DFT results

- Au$_{2}$SiS$_{3}$ (Cmc2$_{1}$, No. 36): HSE06+D3 volume per atom 23.3 Å³/atom
- In$_{5}$Al$_{2}$As$_{7}$ (R3m, No. 160): HSE06 theoretical band gap 0.87 eV
- YNi$_{4}$Ge (Cmmm, No. 65): PBEsol volume per atom 13.5 Å³/atom
- In3GaO6 (R3): PBEsol (remark: without LO-TO splitting) highest Γ-point phonon frequency 609 cm-1
- BaHgSn (P$\bar{6}$m2, No. 187): HSE06 volume per atom 34.6 Å³/atom; vs measured: BaHgSn (P63/mmc): volume = 33.17 Å³/atom (diffraction)
- Cs$_{2}$GeCl$_{2}$Br$_{2}$ (I4/mmm, No. 139): LDA m$_{h}$* (harmonic average over directions) 0.264 mₑ
- InAsO$_{4}$ (Cmcm, No. 63): LDA bulk elastic modulus 81 GPa
- Ba$_{2}$IrO$_{4}$ (I4/mmm, No. 139), +3.6% shear strain between [100] and [001]: r2SCAN lowest zone-center optical phonon frequency (negative if imaginary) 95.40 cm-1
- Au$_{2}$Pd$_{3}$In (P$\bar{6}$m2, No. 187): LDA theoretical band gap 0.00 eV
- zircon-type LuPO$_{4}$, +1.5% uniaxial strain along [001]: PET-OMat-S (machine-learned potential) orientation-averaged phonon thermal conductivity at 300 K 9.959 W/mK, κ$_{lat}$ ⊥ c at 300 K 8.897 W/mK, lattice thermal conductivity parallel to c (300 K) 12.08 W/mK, κ$_{l}$,avg (300 K, no isotope scattering) 9.975 W/mK; vs measured: unstrained LuPO4 (I41/amd): thermal conductivity = 11.97 W/(m K) (polycrystal, 98% dense, 293 K, from thermal diffusivity and specific heat)
- NbGa (Cmcm, No. 63), -1.5% biaxial strain in the (010) plane, other dimensions held: SevenNet-0 (machine-learned potential) (remark: without LO-TO splitting) highest Γ-point phonon frequency 292 cm-1
- CaOsPtSi2 (I-4m2): HSE12 volume per atom 16.8 Å³/atom